Simulation summary

Compound  Space group  System  experiment  Method  Remark  Result
L10 AuCu  -  +1.5% biaxial strain in the (001) plane  -  PBEsol  doubtful  E_strain 2.119 meV atom⁻¹
D019 Ti3Ga  -  -  -  PBEsol  -  incompressibility 127 GPa
ordered Sc0.5In0.5N  R3m, rhombohedral  -  -  r2SCAN+rVV10  -  effective mass of electrons 0.21 mₑ
MAX-phase Ti2CGe  -  -  -  LDA  -  volume per atom 12.7 A^3/atom
rock-salt lanthanum monoantimonide  Fm-3m, cubic  -  -  RPBE  -  density of states within about 0.2 eV of the Fermi energy 0.126 states/eV per atom
calcium dicarbide-I  I4/mmm, tetragonal  -  formation enthalpy = -59.8 kJ/mol (298 K)  PBE  -  enthalpy of formation -0.07 eV atom⁻¹
GaBAs2  P-4m2, tetragonal  -  -  PBEsol  -  volume per atom 17.8 A^3/atom
fcc gold  -  -  longitudinal speed of sound = 3.24 km/s (approximate), transverse speed of sound = 1200 m/s (293 K, hard drawn), Debye temperature = 165 K (compiled low-temperature limit)  SevenNet-l3i5 (machine-learned potential)  -  polycrystalline longitudinal sound velocity 2.904 km/s; transverse elastic wave velocity in the polycrystal 0.739 km/s; θ_D from elastic constants 95.60 K
hcp lutecium  -  -  -  PBE  -  density of states within about 0.2 eV of the Fermi energy 1.625 states/eV per atom; directionally averaged bare plasma frequency 4.398 eV; intraband plasma frequency ω_p (E ∥ ab) 3.713 eV; ω_p ∥ c 5.520 eV; orientation-averaged ρλ product 9.377 10⁻¹⁶ Ω m²; ρ_0λ within the basal plane 13.56 10⁻¹⁶ Ω m²
MoAl3  Pm-3m, cubic  -  -  PBEsol  -  D_calc 4.927 g cm⁻³; nearest-neighbor distance averaged over all atoms 2.762 Å; length of lattice vector a 3.907 Å; average distance from the Mo site to its 12 nearest neighbors 2.762 Å
silver(I) sulfide (Ag2S)  Pn-3m, cubic  -  -  PBEsol  -  elastic constant C11 54.50 GPa; elastic constant C12 54.39 GPa; elastic constant C44 -1.48 GPa
L10 PtZn  P4/mmm  at 7.5 GPa  -  LDA  -  density of states within about 0.2 eV of the Fermi energy 0.201 states/eV per atom; Fermi-surface average of v_F 11.78 10⁵ m/s
CaSn  Cmcm, orthorhombic  -  -  PBE  -  density of states within about 0.2 eV of the Fermi energy 0.507 states/eV per atom; Fermi-surface average of v_F 4.269 10⁵ m/s
osmium(IV) oxide (OsO2)  P42/mnm, tetragonal  +3% biaxial strain in the (001) plane  unstrained OsO2 (rutile, P42/mnm): highest zone-centre phonon = 727 cm⁻¹ (B2g, highest of Raman-active modes only, Raman scattering)  r²SCAN  without LO-TO splitting  highest-frequency Γ mode without LO–TO splitting 660 cm-1
zinc-blende cadmium(II) telluride  F-43m, cubic  -  hole mass = 0.66 m_e (zincblende)  revTPSS  -  hole eff. mass (directional harmonic avg.) 0.177 mₑ
wurtzite gallium monoarsenide  -  -  GaAs (F-43m): thermal conductivity = 0.46 W/(cm K) (high resistivity), thermal conductivity = 0.46 W/(cm K), or 46 W/(m K) (300 K)  PET-OMat-S+D3(BJ) (machine-learned potential)  -  average κ_L at 300 K 32.12 W/(m K); in-plane (⊥ c) lattice thermal conductivity at 300 K 32.39 W/(m K); c-axis lattice thermal conductivity at 300 K 31.57 W/(m K); κ_l,avg (300 K, no isotope scattering) 32.65 W/(m K)
ZrNbC  R3m  -  -  SevenNet-l3i5 (machine-learned potential)  -  lowest ω_opt(Γ) (< 0 if imaginary) 151.5 cm-1
chalcopyrite GaP0.5As0.5  -  -  -  PET-OMAD-S (machine-learned potential)  -  incompressibility 71 GPa
AuZn2  Fm-3m, cubic  -  -  PET-OMAD-S (machine-learned potential)  -  volume per atom 17.9 A^3/atom
cubic boron monoarsenide  -  -  -  GFN1-xTB (tight binding)  -  hole eff. mass (directional harmonic avg.) 0.200 mₑ
InB3P4  P-4m2, tetragonal  -  -  PET-OMAD-S (machine-learned potential)  without LO-TO splitting  highest-frequency Γ mode without LO–TO splitting 747 cm-1
B11 TiCu  -  at 4.5 GPa  TiCu (P4/nmm) at ambient pressure: volume = 14.22 Å³/atom (diffraction)  EAM (force field)  -  volume per atom 14.3 A^3/atom
K2NaInF6  Fm-3m  -  -  PBEsol  -  Poisson's ratio from the Hill-averaged bulk and shear moduli 0.274; polycrystalline longitudinal sound velocity 4.586 km/s; transverse elastic wave velocity in the polycrystal 2.559 km/s; θ_D from elastic constants 338.1 K
B2 YZn  Pm-3m, cubic  +1.5% uniaxial strain along [001]  unstrained YZn (Pm-3m): volume = 22.90 Å³/atom (diffraction)  MACE-MPA-0 (machine-learned potential)  -  volume per atom 23.0 A^3/atom
ZnSiN2  R3m  -0.75% biaxial strain in the (0001) plane  -  vdW-DF  -  effective mass of electrons 0.22 mₑ
cristobalite-type boron orthophosphate  -  +1.5% biaxial strain in the (110) plane  -  r²SCAN  -  E_strain 2.153 meV atom⁻¹; half-trace of the in-plane stress tensor (compression negative) 2.740 GPa
TaW3  Pm-3m, cubic  on the lattice of TaCo3  -  r²SCAN  -  lowest ω_opt(Γ) (< 0 if imaginary) 205.6 cm-1
ZrAu2  I4/mmm  -  -  PBEsol  -  elastic constant C13 129.0 GPa; elastic constant C33 293.1 GPa; elastic constant C44 68.69 GPa; directionally averaged bare plasma frequency 2.443 eV; intraband plasma frequency ω_p (E ∥ ab) 2.603 eV; ω_p ∥ c 2.085 eV
lithium metaniobate (LiNbO3)  P63, hexagonal  -  LiNbO3 (R3c): volume = 10.62 Å³/atom (diffraction)  PBEsol  -  volume per atom 9.9 A^3/atom
chalcopyrite Ga0.5Al0.5P  -  -  -  PBEsol  -  volume per atom 20.3 A^3/atom
NaInS2  R-3m, rhombohedral  -  -  PBEsol  -  elastic constant C33 75.39 GPa; elastic constant C44 27.35 GPa; Poisson's ratio from the Hill-averaged bulk and shear moduli 0.249; polycrystalline longitudinal sound velocity 4.789 km/s; transverse elastic wave velocity in the polycrystal 2.770 km/s; θ_D from elastic constants 333.2 K
L12 ZrIr3  -  -1.5% biaxial strain in the (001) plane  -  PBEsol  -  ρ_0λ within the basal plane 7.596 10⁻¹⁶ Ω m²; ρλ along the c-axis 8.252 10⁻¹⁶ Ω m²; E_strain 9.555 meV atom⁻¹; half-trace of the in-plane stress tensor (compression negative) -6.952 GPa